Computed values

Calculations on Ca2MoO5 [C2] (at a pressure of 9 GPa) with GGA-PBEsol (remark: without LO-TO splitting) yield a maximum zone-center phonon frequency (no LO-TO splitting) of 822 cm⁻¹.

Calculations on Sr2CuO2Br [R-3m] with HSE06+BSE yield an Eb (lowest direct exciton) of 1.528 eV and an EX (lowest bright state) of 2.826 eV.

Calculations on AlGe2LaRu2 [P4mm] with r²SCAN yield a DOS within ~0.2 eV of EF of 0.544 states/eV per atom, a direction-averaged ωp of 3.155 eV, an ωp (basal plane) of 2.729 eV, a Drude plasma energy ħω_p along the c axis of 3.870 eV, an orientationally averaged ρλ figure of merit of 18.93 10⁻¹⁶ Ω m² and an ab-plane ρ × λ of 24.61 10⁻¹⁶ Ω m².

Calculations on K2LiP [R3m] with HSE (remark: doubtful: it relaxed to a cell whose proportions differ from the given one's by over 8%) yield a calculated smallest direct gap of 0.644 eV and a harmonic average of the effective mass of holes over crystal directions of 0.486 m₀.

With SevenNet-l3i5 (machine-learned potential), we obtain for Ba2Bi2O5 [P4/mmm] a mean atomic volume of 18.8 Å3/atom.

Calculations on Al3As3Ga2Sb2 [Imm2] (ε_biax = +1.5% in the (001) plane) with HSE yield a d_max from As to its first coordination shell of 2.513 Å and a (001) out-of-plane strain of -1.392 %.

Calculations on Br5ClK2V2 [Amm2] with PET-OMat-S (machine-learned potential) (remark: not the ground state) yield a lowest zone-center optical phonon frequency (negative if imaginary) of -33.93 cm⁻¹.

With SCAN, we obtain for LiTe2Y [P-3m1] a calculated band gap of 1.28 eV.

With GGA-PBEsol, we obtain for H2NNa [Cm] a mean atomic volume of 9.6 Å3/atom. As measured, H2NNa (Fddd) has a volume of 11.79 Å³/atom (diffraction).

Calculations on Li2PRbS4 [I-42m] with PET-OMat-S (machine-learned potential) yield a B0 of 28 GPa.

With WC, we obtain for Ca2P2Sr [P-3m1] an average electron effective mass of 0.71 m₀.

With PET-OMAD-S (machine-learned potential), we obtain for MoRu2V3 [P4/mmm] a mean atomic volume of 13.4 Å3/atom.

With GGA-PBEsol, we obtain for CNV2 [P-6m2] a lowest zone-center optical phonon frequency (negative if imaginary) of 300.9 cm⁻¹.

Calculations on AgMn2GaTe4 [I-42m] (on the lattice of AgZn2GaTe4) with GGA-PBEsol yield a lowest zone-center optical phonon frequency (negative if imaginary) of 30.60 cm⁻¹.

Calculations on Al2GaN4Sc [P-42m] with r²SCAN yield an average electron effective mass of 0.31 m₀.

With HSE, we obtain for Ir3Rh [Pm-3m] a mean atomic volume of 13.8 Å3/atom.